formula; symmetry; case; theory; remark; result; experimental value
Mg4BiPN6; Cm, no. 8; -; hybrid DFT (HSE06); -; computed band-gap energy 2.49 eV; -
Mg2CdZnTe4; R3m, no. 160; -; MS0; -; formation enthalpy -0.70 eV atom⁻¹; -
Nb2MoCN2; Amm2, no. 38; -; r2SCAN+SOC; -; density of states N(E) averaged over approximately E_F ± 0.4 eV 0.192 states/eV per atom; -
RbPCl3F; P1, no. 1; with the lattice vectors of RbAsCl3F; DFT-PBEsol; -; softest optical mode frequency at q = 0 (negative if unstable) 38.84 cm⁻¹; -
Mg3In2Se6; R3, no. 146; -; DFT-PBEsol; -; computed band-gap energy 1.00 eV; -
Al2O3; P63/mmc; -; MACE-MPA-0 (machine-learned potential); without LO-TO splitting; top zone-centre optical mode 811 cm⁻¹; Al2O3 (corundum, R-3c): highest zone-centre phonon 751 cm⁻¹ (ceramic, Raman backscattering)
RhCu2Al; P4/mmm, no. 123; -; DFT (r2SCAN); -; room-temperature resistivity 10.4 μΩ-cm; -
InGa5Se6; Cm, no. 8; -; DFT (LDA); -; V/N 24.3 Å3/atom; -
BaBiSe3; C2/m, no. 12; -; DFT-PBEsol; -; "orientationally averaged effective hole mass (harmonic average) 0.303 m0; arithmetic mean of the Voigt and Reuss shear moduli 12.57 GPa; isotropic Young's modulus in the Voigt–Reuss–Hill (VRH) scheme 32.96 GPa; Poisson's ratio (Hill) 0.311; polycrystalline longitudinal elastic wave velocity v_l 2.796 km/s"; -
Cu2ZnI4; I-42m, no. 121; -; G0W0+BSE; -; n at 589 nm including e–h interaction 2.511; -
FePd; I4_1/amd, no. 141; -; MEAM (force field); -; V/N 13.6 Å3/atom; -
SrCu2O2; I4_1/amd, no. 141; biaxial ε_∥ = +1.5%, (001) plane; DFT-PBEsol; -; "softest optical mode frequency at q = 0 (negative if unstable) 55.92 cm⁻¹; average κ_L at 300 K 1.706 W m-1 K-1; phonon thermal conductivity perpendicular to the c-axis at 300 K 1.538 W m-1 K-1; κ_L along the c axis at 300 K 2.043 W m-1 K-1; average lattice thermal conductivity of the isotopically pure crystal at 300 K 1.711 W m-1 K-1"; -
Ag2CdGeSe2Te2; Fmm2, no. 42; -; DFT-PBEsol; without LO-TO splitting; top zone-centre optical mode 237 cm⁻¹; -
MgCN2; R-3m, no. 166; -; HSE06+BSE; -; "E_b^exc of the direct-exciton ground state 1.437 eV; n at 589 nm including e–h interaction 1.922"; -
LaYSe4; C2/m, no. 12; -; PET-OMAD-S+D3(BJ) (machine-learned potential); -; elastic Debye temperature θ_D 203.8 K; -
ZrMoC2; R3m; -; DFT-PBEsol; -; formation enthalpy -0.48 eV atom⁻¹; -
LiRhSSe; R3m, no. 160; -; DFT (r2SCAN); -; "ρ 5.120 g cm⁻³; average nearest-neighbor distance 2.475 angstrom; lattice parameter along the a axis 3.615 angstrom; lattice parameter c 18.99 angstrom; average nearest-neighbor distance at the 7-coordinate Li site 2.809 angstrom"; -
Sr4SbTe2Cl; I4/mmm; -2.4% biaxial strain in the (100) plane; hybrid DFT (HSE06); -; computed band-gap energy 1.57 eV; -
Pt2Ni2CuRu3; Fmmm; -; hybrid DFT (HSE06); -; formation enthalpy 0.21 eV atom⁻¹; -
Cs2MgH4; I4/mmm, no. 139; uniaxial strain ∥ [100]: +1.6%, transverse dimensions constant; DFT (r2SCAN); -; softest optical mode frequency at q = 0 (negative if unstable) 60.43 cm⁻¹; -
Y2Sc3N5; C2/m, no. 12; -; DFT (r2SCAN); doubtful; CBM effective mass 0.23 m0; -
HfAuZn2; Immm, no. 71; -; WC; -; density of states N(E) averaged over approximately E_F ± 0.4 eV 0.470 states/eV per atom; -
Ti2PdB2; Cmmm, no. 65; -; SevenNet-0 (machine-learned potential); doubtful: it relaxed to a cell whose proportions differ from the given one's by over 8%; formation enthalpy -0.85 eV atom⁻¹; -
Ti2NiAl9; P-1; -; DFT-PBEsol; -; "polycrystalline transverse sound velocity 3.723 km/s; elastic Debye temperature θ_D 498.3 K"; -
NbHfB2; Amm2, no. 38; -; DFT (r2SCAN); -; "density of states N(E) averaged over approximately E_F ± 0.2 eV 0.328 states/eV per atom; Fermi-surface average of v_F 5.412 10⁵ m/s; isotropically averaged Drude plasma energy 4.864 eV; orientationally averaged ρλ figure of merit 12.44 10⁻¹⁶ Ω m²"; -
AuGeAs2; C2/m, no. 12; at 10 GPa; PET-OMAD-S (machine-learned potential); without LO-TO splitting; top zone-centre optical mode 224 cm⁻¹; -
InSCl; P2_1/m, no. 11; -; DD-RSH-CAM; -; computed band-gap energy 4.42 eV; -
Sr2LaNbO6; R-3, no. 148; with the lattice vectors of Ba2LaNbO6; DFT (r2SCAN); -; "average nearest-neighbor distance 2.176 angstrom; average nearest-neighbor distance at the 9-coordinate Sr site 2.914 angstrom"; -
H6O2ICl; R3m, no. 160; -; SevenNet-l3i5+D3(BJ) (machine-learned potential); -; "arithmetic mean of the Voigt and Reuss shear moduli 5.97 GPa; isotropic Young's modulus in the Voigt–Reuss–Hill (VRH) scheme 15.55 GPa; elastic modulus C11 31.92 GPa; elastic modulus C12 14.98 GPa; elastic modulus C13 9.35 GPa; elastic modulus C33 10.64 GPa"; -
rock-salt BaO; -; +3% [001]/[110] shear strain; DD-PBE0; doubtful: differences from other cells or methods may come from unequal k-meshes, smearings or other settings; computed lowest direct bandgap 3.934 eV; unstrained BaO (NaCl type, Fm-3m): smallest direct gap 3.98 eV (single crystal, 2 K, direct gap at X point)
Si2SSe3; C2, no. 5; -; DFT (r2SCAN); -; average nearest-neighbor distance at the 4-coordinate Si site 2.252 angstrom; -
NiAs-type TiAs; P63/mmc; +4.5% shear strain between [11-20] and [1-100]; HSE12s; -; "density of states N(E) averaged over approximately E_F ± 0.2 eV 0.570 states/eV per atom; Fermi-surface average of v_F 3.159 10⁵ m/s"; -